compound & space group & system & theory & remark & result & measured \\
\hline
V$_2$Pt$_3$Pd & Pmm2 & - & SevenNet-0 (machine-learned potential) & - & volume 15 A^3/atom & - \\
Be$_2$GeSiP$_4$ & I$\bar{4}$ & - & DFT-PBEsol & - & volume 17 A^3/atom & - \\
PdNi2Ga & P4/mmm & +1.6% biaxial strain in the (110) plane & DFT-PBEsol & - & electronic density of states near the Fermi level (within about 0.2 eV) 0.926 states/eV per atom; Fermi velocity averaged over the Fermi surface 2.494 10⁵ m/s; DOS spin polarization near E$_F$ -45.26 %; maximum spin magnetic moment on a single atom 0.354 Bohr magnetons; E$_{strained}$ − E$_{unstrained}$ 6.447 meV/atom; average of the two in-plane principal stresses (tension taken as positive) 5.235 GPa & - \\
LaPt2CuSi2 & P-3m1 & - & DFT-PBEsol & - & electronic density of states near the Fermi level (within about 0.2 eV) 0.531 states/eV per atom; direction-averaged ω$_p$ 5.338 eV; intraband plasma frequency ω$_p$ (E ∥ ab) 6.040 eV; ω$_p$ ∥ c 3.538 eV; (ρλ)_avg over directions 11.14 10⁻¹⁶ Ω m²; product of resistivity and electron mean free path in the ab plane 9.266 10⁻¹⁶ Ω m² & - \\
WMnNiAl & F-43m & - & SCAN & - & calculated VBM–CBM gap 0.0 eV & - \\
hexagonal Mn$_3$Ge & - & (0001) biaxial strain, ε = +2.4% & hybrid DFT (HSE06) & - & lowest ω$_{opt}$(Γ) (< 0 if imaginary) 77.81 cm^-1 & - \\
ZrRhPtAu & Pmmm & - & vdW-DF-cx & doubtful: it includes the strain energy of another functional's geometry & formation energy per atom -0.8 eV/atom & - \\
BaCaGa & P4/nmm & - & PET-OMAD-S (machine-learned potential) & - & volume 34 A^3/atom & - \\
Ta$_2$W$_2$S$_7$Se & P3m1 & - & rev-vdW-DF2 & - & volume 19 A^3/atom & - \\
Ti$_4$AuIn$_3$ & P4/mmm & fixed Zr$_4$AuIn$_3$ cell & DFT (r2SCAN) & - & e-ph resistivity at 300 K (I ∥ ab) 50.98 uOhm cm; c-axis electron-phonon resistivity at 300 K 89.52 uOhm cm; 300 K electron mean free path 3.076 nm & - \\
Fe4Al3 & I4/mmm & +4.5% uniaxial strain along [001] & DFT (LDA) & - & magnetic moment 1.1 Bohr magnetons per atom & - \\
ZrNb$_3$C$_2$P$_2$ & P3m1 & - & DFT (r2SCAN) & - & electronic density of states near the Fermi level (within about 0.2 eV) 0.244 states/eV per atom & - \\
Ruddlesden-Popper Ba$_2$ZrO$_4$ & I4/mmm & biaxially strained by -4.5% in the (001) plane, cell otherwise fixed & hybrid DFT (HSE06) & without LO-TO splitting & highest Γ-point phonon frequency 679 cm^-1 & - \\
ruthenium monosilicide (RuSi) & Pnma & - & DFT (r2SCAN) & - & electronic density of states near the Fermi level (within about 0.2 eV) 0.639 states/eV per atom; energy relative to the CsCl-type phase 71.38 meV/atom & - \\
CaPt$_2$GaSi & I4mm & - & DFT-PBEsol & - & lowest ω$_{opt}$(Γ) (< 0 if imaginary) 84.93 cm^-1 & - \\
GaAl$_2$As$_2$Sb & I$\bar{4}$m2 & pressure: 6 GPa & hybrid DFT (HSE06) & - & calculated VBM–CBM gap 1.7 eV & - \\
Rb$_2$SeI$_6$ & Fm$\bar{3}$m & - & DFT (LDA) & without LO-TO splitting & highest Γ-point phonon frequency 195 cm^-1 & - \\
CrB-type zirconium monosilicide & - & +2.4% [010] uniaxial strain & DFT (r2SCAN) & - & unit-cell parameter a 3.751 Å; cell parameter along the b axis 10.18 Å; length of lattice vector c 3.746 Å; crystal density 5.538 g/cm^3; average nearest-neighbor distance ⟨d$_{NN}$⟩ 2.596 Å; shortest bond length from Zr to its first coordination sphere 2.740 Å & ZrSi (Cmcm): a = 3.752, b = 9.9, c = 3.749 Å (powder, Debye-Scherrer X-ray diffraction, on the paper's own axes); unstrained ZrSi (phase not stated): density = 5.65 g/cm³ (X-ray density) \\
CdTlAsSe & R3m & on the lattice of CdInAsSe & DFT (r2SCAN) & - & calculated VBM–CBM gap 0.0 eV & - \\
magnesium boronitride (Mg$_3$BN$_3$) & P4/mmm & - & r2SCAN+SOC & - & volume 11 A^3/atom & Mg3BN3 (P63/mmc): volume = 12.46 Å³/atom (diffraction) \\
CdZn$_3$Hg$_2$S$_5$Se & Cm & (001) biaxial strain, ε = +1.2% & DFT-PBEsol & - & lowest ω$_{opt}$(Γ) (< 0 if imaginary) 17.50 cm^-1 & - \\
ScInAlN$_3$ & P3m1 & -1.5% [1$\bar{1}$00] uniaxial strain & DFT-PBEsol & - & lowest ω$_{opt}$(Γ) (< 0 if imaginary) 130.4 cm^-1; isotropic average of the lattice thermal conductivity tensor at 300 K 10.04 W m⁻¹ K⁻¹; phonon thermal conductivity κ$_{ph}$ in the plane normal to c at 300 K 10.82 W m⁻¹ K⁻¹; κ$_L$,c(300 K) 8.490 W m⁻¹ K⁻¹; direction-averaged lattice contribution to the thermal conductivity at 300 K with every element isotopically pure 10.05 W m⁻¹ K⁻¹ & - \\
HfZrAg10 & I4/mmm & - & DFT-PBEsol & - & polycrystalline longitudinal elastic wave velocity v$_l$ 3.844 km/s; transverse acoustic velocity v$_T$ in polycrystalline form 1.719 km/s; θ$_D$ from the mean sound velocity 222.9 K & - \\
HfZr$_5$N$_6$ & P$\bar{6}$m2 & - & DFT-PBEsol & - & elastic constant C$_{33}$ 546.2 GPa; elastic constant C$_{44}$ 126.1 GPa; isotropic Poisson ratio (VRH) 0.251; polycrystalline longitudinal elastic wave velocity v$_l$ 7.523 km/s; transverse acoustic velocity v$_T$ in polycrystalline form 4.340 km/s; θ$_D$ from the mean sound velocity 631.6 K & - \\
HfMoSi$_2$C$_4$ & P3m1 & (0001) biaxial strain, ε = -1% & DFT-PBEsol & - & E$_{strained}$ − E$_{unstrained}$ 3.069 meV/atom; average of the two in-plane principal stresses (tension taken as positive) -3.968 GPa & - \\
Ba$_2$CuAuO$_4$ & P4/mmm & - & DFT-PBEsol & - & elastic constant C$_{33}$ 103.1 GPa; elastic constant C$_{44}$ 18.97 GPa; maximum spin magnetic moment on a single atom 0.149 Bohr magnetons; isotropic Poisson ratio (VRH) 0.316; polycrystalline longitudinal elastic wave velocity v$_l$ 3.949 km/s; transverse acoustic velocity v$_T$ in polycrystalline form 2.047 km/s & - \\
LaTeO$_3$F & P$\bar{1}$ & - & DFT (r2SCAN) & without LO-TO splitting & highest Γ-point phonon frequency 787 cm^-1 & - \\
BaMgGaSn$_2$ & I$\bar{4}$m2 & - & DFT (r2SCAN) & without LO-TO splitting & highest Γ-point phonon frequency 223 cm^-1 & - \\
MnFePdGa & F$\bar{4}$3m & - & DFT-PBEsol & - & elastic constant C$_{12}$ 169.5 GPa; elastic constant C$_{44}$ 116.4 GPa; maximum spin magnetic moment on a single atom 3.054 Bohr magnetons; isotropic Poisson ratio (VRH) 0.331; polycrystalline longitudinal elastic wave velocity v$_l$ 5.580 km/s; transverse acoustic velocity v$_T$ in polycrystalline form 2.805 km/s & - \\
aluminium thiophosphate (AlPS$_4$) & I$\bar{4}$ & (001) biaxial strain, ε = +1.5% & DFT (r2SCAN) & - & E$_{strained}$ − E$_{unstrained}$ 0.636 meV/atom; average of the two in-plane principal stresses (tension taken as positive) 0.354 GPa & - \\
LaLuNb$_2$O$_8$ & Cm & (001) biaxial strain, ε = +2% & DFT-PBEsol & - & lowest ω$_{opt}$(Γ) (< 0 if imaginary) -93.06 cm^-1; ε$_∞$ (isotropic average) 5.347; mean long-wavelength refractive index 2.312 & - \\
CaCdO$_2$ & P3$_1$21 & - & MACE-MPA-0 (machine-learned potential) & - & bulk modulus B 83 GPa & - \\